{"formula": "tetragonal Sr2Ca2SbBiO", "sg": "I4mm, #107", "xc": "PBEsol", "formation energy [eV per atom]": -1.66}
{"formula": "tetragonal W-Fe compound W4Fe", "sg": "I4/m, #87", "case": "with the lattice vectors of Cr4Fe", "xc": "r2SCAN", "net magnetic moment [μB per atom]": 0.36}
{"formula": "ScHfTi2N4", "sg": "P2/m", "xc": "r2SCAN", "volume [Å³ per atom]": 10.5}
{"formula": "W2S2SeTe", "case": "two-dimensional crystal", "xc": "HSE06", "calculated band gap [eV]": 1.90}
{"formula": "orthorhombic Ca-Mg-Ir compound CaMg2Ir", "sg": "Cmcm, #63", "case": "(001)-plane biaxial strain: +1%", "xc": "LDA", "density of states within about 0.2 eV of the Fermi level [states/eV per atom]": 0.415}
{"formula": "hexagonal SrNa4CS", "sg": "P-6m2, #187", "xc": "PBEsol", "density of states within about 0.2 eV of the Fermi level [states/eV per atom]": 0.236}
{"formula": "cubic CaCe2O4 (calcium cerium oxide)", "sg": "Fd-3m, #227", "xc": "WC", "largest spin moment on one atom [μB]": 0.874}
{"formula": "α-PbO2", "sg": "Pbcn", "case": "-0.8% uniaxial strain along [100]", "xc": "HSE06", "calculated band gap [eV]": 0.18, "expt.": "unstrained PbO2 (β, P42/mnm): optical gap 1.7 eV"}
{"formula": "cubic CoSr2PO6", "sg": "Fm-3m, #225", "xc": "MACE-MPA-0 (machine-learned potential)", "volume [Å³ per atom]": 11.1}
{"formula": "Sr3NbFe2Se9", "sg": "P-3m1", "xc": "PBEsol", "formation energy [eV per atom]": -0.84}
{"formula": "trigonal VSc3C2P2", "sg": "P-3m1, #164", "xc": "HSE06", "calculated band gap [eV]": 0.00}
{"formula": "GaBiS2", "sg": "C2/c", "xc": "PBEsol", "volume [Å³ per atom]": 22.2}
{"formula": "orthorhombic SrFeN2 (strontium iron nitride)", "sg": "Cmce, #64", "case": "(100)-plane biaxial strain: +1.5%", "xc": "mBEEF", "density of states within about 0.4 eV of the Fermi level [states/eV per atom]": 0.594}
{"formula": "Tl2MnSnTe4", "sg": "I-42m", "case": "+1% biaxial strain in the (001) plane", "xc": "r2SCAN", "volume [Å³ per atom]": 33.8, "expt.": "unstrained Tl2MnSnTe4 (I-42m): volume 31.72 Å³/atom (175 K, diffraction)"}
{"formula": "GdScO3", "sg": "P63/mmc", "xc": "PBEsol", "net magnetic moment [μB per atom]": 1.40}
{"formula": "tetragonal Zr-Fe-Al compound ZrFe4Al8", "sg": "I4/mmm, #139", "case": "5 GPa", "xc": "PBEsol", "net magnetic moment [μB per atom]": 0.35}